First-principles data

Mg2TeSe (R3m) | r2SCAN+rVV10 | atomic volume 29.6 Å³ per atom
Be2TeS (I-42d) | a model fitted to full electron-phonon transport (PBEsol, on bands fitted to HSE06's, with spin-orbit coupling) | maximum p-type power factor (direction-averaged, from a model fitted to full matrix elements) 14 μW/(cm K²)
AlBi12O20 (I23), (210) slab | r2SCAN+rVV10 | E_vac − E_F 5.37 eV
Pt2SrAs2 (P21/c), (302) slab | r2SCAN+rVV10 | γ_surf 0.90 J/m²
CaCd3Se4 (I-42m) | r2SCAN+rVV10 | E_form -1.02 eV per atom
PtNi2Y6 (Immm) | anisotropic Eliashberg theory in r2SCAN | anisotropic Eliashberg T_c (r2SCAN) 0.7 K
Sr3ScB3O9 (R-3), (10-11) slab | DFT (r2SCAN) | γ_surf 1.24 J/m²
Sn3Al2Co3Mg4O16 (Cm) | r2SCAN+U | magnetization M 0.00 μB/atom
A15 Ta3Sb | the bands' velocities (r2SCAN, with PBEsol's spin-orbit correction) | plasma frequency ω_p (r²SCAN, with any spin-orbit correction) 1.86 eV
PtSrAs (P213), (201) slab | r2SCAN+rVV10 | γ_surf 0.90 J/m²
Bi3ScS6 (P21/m), (201) surface | DFT (r2SCAN) | γ_surf 0.31 J/m²
C15 yttrium dialuminide, (110) slab | DFT (r2SCAN) | γ_surf 1.42 J/m²
hexagonal Laves phase Cr2Ta, (11-20) slab, spin-unpolarized | DFT (r2SCAN) | γ_surf 3.50 J/m²
Sn2InCo3 (P6/mmm), (10-10) slab | DFT-PBEsol | γ_surf 1.50 J/m²
Sr3Si2As4 (C2/c) | DFT (r2SCAN) | atomic volume 27.1 Å³ per atom [lab value: volume 26.78 Å³/atom (diffraction)]
YAl2N3 (Cmc21) | DFT (r2SCAN) | E_form -1.64 eV per atom